Simulation summary

We ran PET-OMat-S (machine-learned potential) on tetragonal Ni$_{6}$Co$_{8}$AlRu (I4/mmm, tetragonal) and found that its E$_{form}$ is -0.02 eV/atom.

When monoclinic MnPdTe$_{4}$ (C2/m, monoclinic) is calculated with HSE06 hybrid DFT, the near-Fermi-level density of states (DOS, window half-width ≈ 0.2 eV) is 0.339 states/eV per atom, the spin polarization ratio near the Fermi energy is 27.97 % and the maximum local spin moment is 3.839 μ_B.

We ran HSE06+D3(BJ) on trigonal Zr$_{2}$SnPtSe$_{8}$ (P3m1, trigonal) and found that its computed HOMO-LUMO energy gap ΔE$_{HL}$ is 0.196 eV and its computed largest eigenvalue gap in the neighborhood of the Fermi level is 0.511 eV.

We ran r2SCAN meta-GGA on WZ AlAs and found that its cell parameter a is 4.005 angstrom and its unit-cell edge length c is 6.588 angstrom.

When a neutral yttrium vacancy (VY) (site 5 of 5) in tetragonal LaY$_{14}$Zr (P4/mmm, tetragonal) (32-atom cell, chemical potentials of the pure elements) is calculated with DFT (PBEsol), the E$_{form}$ is 1.85 eV.

When a nickel-for-mercury substitution (NiHg) in stannite Cu$_{2}$HgGeS$_{4}$ (1-in-4 replacement) is calculated with r2SCAN meta-GGA, the energy of substitution is -0.16 eV.

We ran DFT (PBEsol) on a silicon-for-carbon substitution (SiC) (4-fold site) in rhombohedral Al$_{6}$C$_{3}$N$_{2}$ (R-3m, rhombohedral) (1-in-12 replacement) and found that its computed HOMO-LUMO energy gap ΔE$_{HL}$ is 0.000 eV.

We ran HSE06 hybrid DFT on a germanium-for-arsenic substitution (GeAs) (site 2 of 4) in monoclinic BaIn$_{2}$As$_{2}$ (P2/m, monoclinic) (1-in-16 replacement) and found that its computed largest eigenvalue gap in the neighborhood of the Fermi level is 0.355 eV and its computed HOMO-LUMO energy gap ΔE$_{HL}$ is 0.000 eV.

When a neutral nitrogen interstitial (N$_{\mathrm{i}}$) in monoclinic YSc$_{5}$S$_{6}$ (C2/m, monoclinic) (36-site supercell) is calculated with vdW-DF3-opt1, the near-Fermi-level density of states (DOS, window half-width ≈ 0.4 eV) is 0.490 states/eV per atom.

Experimentally, FeNi (alloy, Fm-3m) has an ordered moment of 2.6 μB (for Fe, neutron diffuse scattering). We ran DFT (PBEsol) on L10 FeNi (P4/mmm) and found that its near-Fermi-level density of states (DOS, window half-width ≈ 0.2 eV) is 0.642 states/eV per atom, its mean Fermi velocity ⟨v$_{F}$⟩ is 4.513 10⁵ m/s, its spin polarization ratio near the Fermi energy is -29.36 % and its maximum local spin moment is 2.533 μ_B.

We ran SCAN+rVV10 on a lead-for-ruthenium substitution (PbRu) in CsCl-type RuSi (6.25% Pb doping) and found that its near-Fermi-level density of states (DOS, window half-width ≈ 0.4 eV) is 0.281 states/eV per atom.

When Y5ScIn2N2 (I4/mmm) is calculated with DFT (PBEsol), the E$_{form}$ is -1.14 eV/atom.

When the (010) surface of Ta2W4Mo (Cm) (4.5 Å film) is calculated with vdW-DF-C09 (remark: doubtful: it includes the strain energy of another functional's geometry), the surface formation energy is 3.60 J/m².

When an arsenic-for-phosphorus substitution (AsP) in tetragonal ScPSe (P4/nmm, tetragonal) (25% As doping) is calculated with DFT (PBEsol) (remark: doubtful: the k-mesh, or the interpolation on it, may be too coarse), the cell parameter a is 3.625 angstrom, the unit-cell edge length c is 8.115 angstrom and the average distance from the dopant site to its 8 nearest neighbors is 2.689 angstrom.

When a (010) slab of monoclinic Sr$_{3}$In$_{4}$Al$_{2}$ (C2/m, monoclinic) (d$_{slab}$ = 4.9 Å) is calculated with r2SCAN+D3(BJ)-ATM, the WF is 2.82 eV.

When ScHfAg (Pnma) is calculated with r2SCAN+D3(BJ)-ATM, the near-Fermi-level density of states (DOS, window half-width ≈ 0.4 eV) is 0.997 states/eV per atom.

We ran PET-OMAD-S (machine-learned potential) on monoclinic YIr$_{3}$ (C2/m, monoclinic) (remark: without LO-TO splitting) and found that its highest optical phonon frequency at Γ is 239 1/cm.

We ran rVV10 on an isolated sheet of 1T-TaS$_{2}$ (5L) and found that its computed bandgap energy is 0.00 eV.

In the lab, La2CrO6 (C2/c) shows a band gap of 2.39 eV (powder, diffuse reflectance absorption edge). When monoclinic La$_{2}$CrO$_{6}$ (C2/c, monoclinic) is calculated with BEEF-vdW, the computed bandgap energy is 2.24 eV.

When triclinic Y$_{4}$Hf$_{2}$ZrO$_{12}$ (P1, triclinic) is calculated with r2SCAN meta-GGA, the cell volume per atom is 13.1 Å³/atom.

When a neutral hydrogen interstitial (H$_{\mathrm{i}}$) in trigonal W$_{2}$TiMoS$_{8}$ (P3m1, trigonal) (48-site supercell) is calculated with r2SCAN+D3(BJ), the near-Fermi-level density of states (DOS, window half-width ≈ 0.4 eV) is 0.141 states/eV per atom.

When monoclinic Tl$_{2}$Fe$_{3}$S$_{4}$ (C2/m, monoclinic) is calculated with PBEsol+DMFT, the largest persistent d-electron local moment in the paramagnet is 0.991 μ_B and the largest unscreened (instantaneous) d-shell local moment is 2.043 μ_B.

We ran r2SCAN meta-GGA on a selenium-for-phosphorus substitution (SeP) in monoclinic BaCu$_{4}$P$_{2}$ (C2/m, monoclinic) (1-in-10 replacement) and found that its near-Fermi-level density of states (DOS, window half-width ≈ 0.4 eV) is 0.314 states/eV per atom.

We ran vdW-DF3-opt2 on orthorhombic HgZn$_{2}$Te$_{3}$ (Imm2, orthorhombic) and found that its computed bandgap energy is 0.28 eV.